Compound, Symmetry, System, Functional, Remark, Result, expt.
NbSiO4, "Pmmn, No. 59", -, G0W0 from r²SCAN (with r²SCAN's spin-orbit coupling added), -, "theoretical direct bandgap Eg,dir (G0W0 with SOC) 2.97 eV; smallest vertical gap minus band gap by single-shot GW including spin-orbit effects 0.49 eV", -
TbMnSi, "P4/nmm, No. 129", -, r²SCAN, 4f moments left out, maximum on-site magnetic moment 3.60 Bohr magnetons; μ0M 0.00 T; Fermi-level spin polarization magnitude 0.00 %; energy advantage of parallel spin alignment over the best alternative arrangement -177 meV per magnetic atom, "ordered moment 8.45 μB (for Tb, 2 K, neutron powder diffraction)"
MgScO(BO3), Pnma, (110) surface, r²SCAN, -, surface formation energy 1.04 J/m², -
triniobium aluminide, "P6_3/mmc, No. 194", -, r²SCAN, -, volume per atom 17.6 Å3/atom, -
Cu4TiTe4, "P-43m, No. 215", -, r²SCAN, -, crystallographic density Dx 6.30 g/cm3; decomposition energy (negative if stable) 13 meV/atom; cohesive energy per atom 3.60 eV/atom, -
K2GeAs2, "Ibam, No. 72", -, r²SCAN+rVV10, -, magnetic moment per atom 0.00 μ_B/atom, -
chalcopyrite-type LiPN2, -, -, a thermal average over PBEsol's bands (fitted to HSE06's), -, n-type conductivity effective mass 0.44 m_0, -
La3TiO, "Pm-3m, No. 221", -, "Meep, on r²SCAN", -, extinction ratio of the wire-grid polarizer at 193 nm 8.3 dB; transmittance of the wire-grid polarizer at 193 nm 21 %, -
BaMgCoN2, C2/m, -, Boltzmann equation in r²SCAN, without scattering by spins, "lattice thermal conductivity anisotropy ratio κ_max/κ_min at 300 K (BTE, r2SCAN) 1.70; lowest principal lattice thermal conductivity at 300 K from the phonon Boltzmann equation with r2SCAN force constants 3.40 W/m-K; orientationally averaged κ_lat at 300 K from r2SCAN 4.62 W/m-K", -
YAgSi, "P-62m, No. 189", start: PBEsol, G0W0 from PBEsol, -, electron lifetime at 2 eV (G0W0 on PBEsol) 8.4 fs; electron inelastic mean free path at 2 eV (G0W0 on top of PBEsol) 2.6 nm; PBEsol+G0W0 quasiparticle lifetime of holes 2 eV below the Fermi level 6.0 fs; hot-hole inelastic scattering length at 2 eV by G0W0 starting from PBEsol 2.3 nm; electron inelastic mean free path at 5 eV (G0W0 on top of PBEsol) 0.6 nm, -
kesterite Na2ZnSnS4, -, -, r²SCAN, -, magnetic moment per atom 0.00 μ_B/atom, -
Ni4FeS4, "I-42m, No. 121", -, r²SCAN, -, formation energy -0.41 eV/atom, -
Hf7TiO16(10-1) surface, "P1, No. 1", -, r²SCAN, -, surface formation energy 1.38 J/m², -
Ba3Zn4, "Immm, No. 71", -, r²SCAN, -, crystallographic density Dx 4.84 g/cm3; decomposition energy (negative if stable) 32 meV/atom; cohesive energy per atom 1.89 eV/atom; D(EF) 0.76 per eV per atom, -
LaAg4Ga2, "Cmmm, No. 65", -, r²SCAN, -, volume per atom 20.0 Å3/atom, -
AgPbI3, "Cmc2_1, No. 36", -, HSE06+D3, -, theoretical band-gap energy 3.03 eV, -